{"compound": "Pd6AuGa2", "space_group": "Fmmm", "method": "r2SCAN", "V/N [Å³ per atom]": 15.0}
{"compound": "BaInBi2", "space_group": "P4/mmm", "method": "r2SCAN+rVV10", "V/N [Å³ per atom]": 32.6}
{"compound": "Ag2Au3Sn2", "space_group": "P-1", "method": "r2SCAN", "V/N [Å³ per atom]": 20.1}
{"compound": "CeEu2TaO6", "space_group": "P21/c", "method": "r2SCAN+U", "V/N [Å³ per atom]": 14.7}
{"compound": "Li4Hg", "space_group": "I4/m", "method": "r2SCAN", "V/N [Å³ per atom]": 17.7}
{"compound": "CsPu2Cl11", "space_group": "Ibam", "method": "r2SCAN+U", "V/N [Å³ per atom]": 38.4}
{"compound": "Zr3Cu4Zn4", "space_group": "C2/m", "method": "r2SCAN", "V/N [Å³ per atom]": 15.5}
{"compound": "Cs2Ag2BaCl6", "space_group": "C2/m", "method": "r2SCAN+rVV10", "V/N [Å³ per atom]": 33.8}
{"compound": "Sc2Nb3Si4", "space_group": "P21/c", "method": "r2SCAN", "V/N [Å³ per atom]": 16.8}
{"compound": "NaLa6OsI12", "space_group": "R-3", "observed": "volume = 42.39 Å³/atom (diffraction)", "method": "r2SCAN+rVV10", "V/N [Å³ per atom]": 41.3}
{"compound": "Ba6PN2F3", "space_group": "C2/m", "method": "r2SCAN+rVV10", "V/N [Å³ per atom]": 24.5}
{"compound": "Ca3Ag5Al6", "space_group": "Pmmn", "method": "r2SCAN", "V/N [Å³ per atom]": 20.1}